Computed values

With DFT-LDA, we obtain for K2Cs2SSe [P4mm] an effective mass of electrons of 0.39 m_e.
Calculations on Nb2Ru [P4/mmm] with MACE-MPA-0 (machine-learned potential) yield a highest zone-center phonon frequency of the computed cell of 247.9 1/cm.
With vdW-DF-cx, we obtain for LiAuAl$_{2}$S$_{4}$ [No. 82] an E$_{form}$ of -1.10 eV per atom.
Calculations on ordered K$_{0.5}$Na$_{0.5}$TlI$_{2}$ [No. 10] (-1.5% [100] uniaxial strain) with DFT (r2SCAN) yield a lowest zone-center optical phonon frequency (negative if imaginary) of 21.69 1/cm, a mean high-frequency relative permittivity of 3.879 and an isotropically averaged refractive index n(λ → ∞) of 1.970.
Calculations on CrB-type NiB with hybrid DFT (HSE06) yield a volume per atom of 7.8 Å3/atom. In the lab, it shows a volume of 8.02 Å³/atom (diffraction).
Calculations on AlSc$_{4}$Zr [No. 123] with MACE-MPA-0 (machine-learned potential) yield a bulk modulus K of 58 GPa.
Calculations on In$_{6}$AsP$_{3}$Sb$_{2}$ [No. 1] with hybrid DFT (HSE06) yield a calculated lowest direct band-gap energy E$_{dir}$ of 0.483 eV.
With hybrid DFT (HSE06), we obtain for ZnSnBi$_{2}$ [No. 122] an elastic tensor component C$_{44}$ of 26.44 GPa, a Poisson's ratio (Voigt–Reuss–Hill average) of 0.281, a longitudinal wave velocity of the polycrystalline aggregate of 3.025 km/s, a transverse elastic wave velocity in the polycrystal of 1.669 km/s and a Debye temperature Θ$_{D}$ from the average sound velocity of 169.6 K.
With hybrid DFT (HSE06), we obtain for Pd$_{2}$CuSn$_{2}$ [No. 12] a volume per atom of 18.5 Å3/atom.
Calculations on Hf$_{4}$AuGaN$_{2}$ [No. 187] with hybrid DFT (HSE06) yield a calculated E$_{gap}$ of 0.00 eV.
Calculations on CaWF$_{6}$ [No. 225] with DFT-LDA yield a modulus of rigidity (Hill average) of 23.56 GPa, an aggregate Young's modulus Y (VRH) of 64.28 GPa, an elastic tensor component C$_{11}$ of 216.3 GPa, an elastic tensor component C$_{12}$ of 10.45 GPa, an elastic tensor component C$_{44}$ of 2.66 GPa and a Poisson's ratio (Voigt–Reuss–Hill average) of 0.364.
With MACE-MPA-0 (machine-learned potential), we obtain for SrPb4SeS4 [Imm2] a bulk modulus K of 48 GPa.
Calculations on Ti2AuZn [I4/mmm] with DFT (PBEsol) yield a density of states N(E) averaged over approximately E$_{F}$ ± 0.2 eV of 1.114 states/eV per atom, a Fermi velocity averaged over the Fermi surface of 3.867 10⁵ m/s, a modulus of rigidity (Hill average) of 40.21 GPa, an aggregate Young's modulus Y (VRH) of 110.2 GPa, an elastic tensor component C$_{11}$ of 175.4 GPa and an elastic tensor component C$_{12}$ of 112.2 GPa.
Calculations on TaZrCrRu [No. 99] with MACE-MPA-0 (machine-learned potential) yield a volume per atom of 16.2 Å3/atom.
Calculations on Bi4Se4I3Cl [Cm] with DFT-LDA yield a calculated lowest direct band-gap energy E$_{dir}$ of 1.143 eV.
With DFT (r2SCAN), we obtain for Ba$_{2}$CuO$_{3}$ [No. 71] a lattice parameter a of 3.801 Å, a b-axis lattice constant of 4.117 Å, a length of lattice vector c of 13.05 Å, a crystallographic density D$_{x}$ of 6.280 g/cm3, an average nearest-neighbor distance of 2.196 Å and an average distance d$_{avg}$ from Cu to the 4 nearest atoms of 1.987 Å.
With mBEEF, we obtain for antifluorite Li$_{2}$S a volume per atom of 14.8 Å3/atom. As measured, it has a volume of 15.62 Å³/atom (diffraction).
With AM05, we obtain for ordered CaHf$_{0.5}$Zr$_{0.5}$P$_{2}$ [No. 10] a density of states N(E) averaged over approximately E$_{F}$ ± 0.2 eV of 0.145 states/eV per atom.
Calculations on monoclinic Ba$_{2}$BiTaO$_{6}$ with r2SCAN+D3(BJ) yield a mean high-frequency relative permittivity of 5.140 and an isotropically averaged refractive index n(λ → ∞) of 2.267.
With vdW-DF2, we obtain for SrGe$_{2}$ [No. 141] a volume per atom of 28.8 Å3/atom. In experiments on SrGe2 (P-3m1), the volume is 25.11 Å³/atom (diffraction).
Calculations on Y$_{3}$SnAs$_{4}$ [No. 221] with OFR2 (remark: doubtful: it includes the strain energy of another functional's geometry) yield a mixing energy relative to SnAs and YAs in the Fm$\bar{3}$m structure of 78.52 meV per atom.
With WC, we obtain for CsRhSe2 [R-3m] a calculated E$_{gap}$ of 0.72 eV.
With hybrid DFT (HSE06), we obtain for Y$_{4}$Au$_{3}$Li [No. 123] (biaxially strained by +2.4% in the (001) plane) a calculated E$_{gap}$ of 0.00 eV.
With DFT (r2SCAN), we obtain for Ti$_{2}$Ag [No. 139] a phonon-limited in-plane resistivity ρ$_{ab}$ at 300 K of 26.31 μΩ cm, a phonon-limited electrical resistivity ρ$_{c}$ at 300 K of 18.32 μΩ cm, an EPC constant λ of 0.312 and an electronic mean free path at T = 300 K of 7.261 nm.
With DFT (PBEsol), we obtain for LiSrAs [No. 194] a lowest zone-center optical phonon frequency (negative if imaginary) of 85.86 1/cm.
With DFT (r2SCAN), we obtain for K2NiF4-type Ca2SiO4 [I4/mmm] (+3% shear strain between [001] and [100]) a lowest zone-center optical phonon frequency (negative if imaginary) of 201.4 1/cm.
With DFT (r2SCAN), we obtain for CaYTiPt$_{2}$ [No. 119] (in the CaScTiPt$_{2}$ lattice) a product of resistivity and electron mean free path along the c direction of 16.89 10⁻¹⁶ Ω m².
Calculations on ordered BBr$_{0.5}$I$_{2.5}$ [No. 6] (under an applied pressure of 8 GPa) with PET-OMat-S+D3(BJ) (machine-learned potential) yield a lowest zone-center optical phonon frequency (negative if imaginary) of 43.18 1/cm.
With r2SCAN+rVV10, we obtain for LiPS [P21/m] an average P-site bond length (first coordination sphere) of 2.105 Å.
Calculations on VSbO$_{5}$ [No. 129] with PBEsol+U+D3(BJ)-ATM (remark: doubtful: it relaxed to a cell whose proportions differ from the given one's by over 8%) yield an elastic tensor component C$_{13}$ of 48.00 GPa, an elastic tensor component C$_{33}$ of 44.47 GPa, an elastic tensor component C$_{44}$ of 38.40 GPa and a Poisson's ratio (Voigt–Reuss–Hill average) of 0.279.
Calculations on Ga$_{6}$AsP$_{3}$Sb$_{2}$ [No. 1] with hybrid DFT (HSE06) yield a calculated E$_{gap}$ of 1.32 eV.
Calculations on antifluorite Li$_{2}$O (+0.8% [110] uniaxial strain) with PBE0 yield a calculated lowest direct band-gap energy E$_{dir}$ of 7.833 eV.